Computed values

compound & symmetry & system & measured & theory & volume [Å³ per atom] \\
\hline
C$_{6}$H$_{6}$S$_{6}$ & P2$_{1}$/c & - & volume = 13.81 Å³/atom (293 K, diffraction) & HSE06+D3 & 14 \\
Ba2WGaO6 & Fm-3m & - & - & rSCAN & 13 \\
MnCu$_{4}$ZnAlGa & P4/mmm & - & - & MACE-MPA-0 (machine-learned potential) & 13 \\
MnIr$_{2}$Ga$_{4}$ & R$\bar{3}$m & - & - & BEEF-vdW & 16 \\
Ba3SrAu2O & C2/m & - & - & MACE-MPA-0 (machine-learned potential) & 33 \\
TiSiC2 & P63mc & - & - & SCAN & 12 \\
V$_{6}$CrGe & Pm$\bar{3}$ & 6 GPa & - & PET-OMat-S (machine-learned potential) & 13 \\
YCuAlGa & Cmc21 & - & - & MS-B86bl & 18 \\
InAlTe$_{2}$ & Cm & -1.5% strain applied along the [100] axis & - & r2SCAN & 33 \\
HfRu$_{2}$Cu & P4/mmm & 8 GPa & - & LDA & 14 \\
Au8Ag & I4/mmm & - & - & r2SCAN & 18 \\
dizirconium silicide (Zr$_{2}$Si) & I4/mcm & - & volume = 19.39 Å³/atom (diffraction) & SevenNet-l3i5 (machine-learned potential) & 20 \\